Simulation summary

a cubic BaMg2Tl(110) slab [Fm-3m] (8.1 Å film) was studied in PET-OMat-S (machine-learned potential), where its surface energy equals 0.36 J/m². Within DFT-r2SCAN, a hexagonal PbCdSSe(10-10) slab [P63mc] (10.7 Å film) is found to have an electron affinity of 3.70 eV. rhombohedral ScAl3O6 [R3] was studied in SevenNet-l3i5 (machine-learned potential), where its shear modulus (Hill average) equals 111.3 GPa, its Young's modulus (Hill average) equals 283.5 GPa, its elastic constant C11 equals 385.6 GPa, its elastic constant C12 equals 162.3 GPa, its elastic constant C13 equals 112.4 GPa and its elastic constant C33 equals 345.2 GPa. monoclinic Si7Ge2C2Sn3 [Cm] was studied in PET-MAD-S 1.6 (machine-learned potential), where its elastic Debye temperature equals 415.1 K. Within PBE0@PBE, a trigonal Cd2SSe(11-20) slab [P3m1] (8.4 Å film) is found to have a theoretical band gap of 3.29 eV. rhombohedral scandium aluminate [R3c] was studied in DFT-PBE, where its theoretical smallest direct gap equals 4.807 eV. A neutral Se vacancy (site 2 of 4) in W3MoSe8 [Pmm2] (24-atom cell, from the pure elements) was studied in PET-MAD-S 1.6 (machine-learned potential) (remark: doubtful: it includes the strain energy of another functional's geometry), where its formation energy equals 3.29 eV. Hf5TiC6 [C2/m] was studied in PET-MAD-S 1.6 (machine-learned potential), where its bulk modulus equals 221 GPa. Within DFT-PBE, a (101) film of NiFe (about 8 Å thick, with Ru for the outermost Fe) is found to have a net magnetic moment of 1.12 μB per atom. Within DFT-PBE, rock-salt barium oxide [Fm-3m] is found to have a bulk modulus of 68 GPa. When it is measured, the bulk modulus is 74.06 GPa (298 K, isothermal). Within r2SCAN+D3(BJ), an α-aluminum hydride(11-20) slab (4.5 Å film) is found to have an ionization potential of 6.74 eV. a cadmium telluride(110) slab (11.4 Å film) was studied in DFT-PBEsol, where its mean distance to the nearest neighbour equals 2.767 Å, its distance between the film's outermost nuclei equals 9.576 Å and its shortest distance between two atoms equals 2.746 Å. F replacing O (site 3 of 4) in triclinic LaB2O4Cl [P-1] (1 in 16) was studied in DFT-PBEsol, where its lattice constant a equals 4.258 Å, its lattice constant b equals 6.552 Å, its lattice constant c equals 8.039 Å, its mean distance from the doped site to its nearest neighbour equals 1.481 Å and its change in volume per atom equals -0.321 %. Within DFT-PBE, orthorhombic Li2TaNbO6 [Amm2] is found to have a hole mass (harmonic mean over directions) of 3.323 m_e, a shear modulus (Hill average) of 21.09 GPa, a Young's modulus (Hill average) of 57.43 GPa, a Poisson's ratio (Hill average) of 0.361 and a longitudinal speed of sound in a polycrystal of 4.680 km/s. orthorhombic FePt3 [Pmmm] was studied in SevenNet-l3i5 (machine-learned potential), where its volume equals 14.8 Å³ per atom. As measured, FePt3 (Pm-3m) has a volume of 14.42 Å³/atom (diffraction). Within DFT-r2SCAN, a neutral Nb vacancy (site 2 of 2) in Nb3SnS8 [Imm2] (24-atom cell) (remark: doubtful) is found to have a density of states within about 0.4 eV of the Fermi level of 0.419 states/eV per atom.